Calculated properties

Co3RuPtNi3 in Fmmm by r²SCAN => mean atomic volume 11.9 Å³ per atom
Ni2CuSn4 in R-3m, biaxial ε∥ = +2%, (0001) plane by GGA-PBEsol => mean atomic volume 18.8 Å³ per atom
PdPt4 in C2/m by r²SCAN => mean atomic volume 15.2 Å³ per atom
bismuth monotelluride in Fm-3m, biaxial ε∥ = +0.75%, (001) plane by WC => mean atomic volume 33.1 Å³ per atom [measured: unstrained BiTe (Fm-3m): volume 33.85 Å³/atom (diffraction)]
Al5GaP5As in Pmm2 by r²SCAN => mean atomic volume 20.9 Å³ per atom
Gd2Co2B3C in P1, at 6 GPa by r²SCAN => mean atomic volume 12.8 Å³ per atom
Sn2Mg2SSe3 in P3m1 by GGA-PBEsol => mean atomic volume 29.6 Å³ per atom
Ag2CuPO4 in P1, -1.6% uniaxial strain along [001] by BEEF-vdW => mean atomic volume 13.7 Å³ per atom
yttrium platinum borocarbide in I4/mmm, uniaxial strain ε = -2% along [001] by PET-OMat-S (machine-learned potential) => mean atomic volume 12.9 Å³ per atom
GeSeS in P4/mbm by mBEEF => mean atomic volume 20.9 Å³ per atom
SrPdCuAsSb in P4/nmm by MACE-MPA-0 (machine-learned potential) => mean atomic volume 21.6 Å³ per atom
Rb2MgF2I2 in I4/mmm by GGA-PBEsol => mean atomic volume 26.0 Å³ per atom
Ag2PbSnO4 in P-6m2, at 12 GPa by r²SCAN => mean atomic volume 15.1 Å³ per atom
C4H20Cl6Ir2O6 in P-1, biaxial ε∥ = -0.8%, (001) plane by rVV10 => mean atomic volume 11.0 Å³ per atom
ordered Sb2SSe1.5Te0.5 in Pm by PET-OMAD-S+D3(BJ) (machine-learned potential) => mean atomic volume 25.2 Å³ per atom
TiIrRhGa in I-4m2 by r²SCAN => mean atomic volume 14.2 Å³ per atom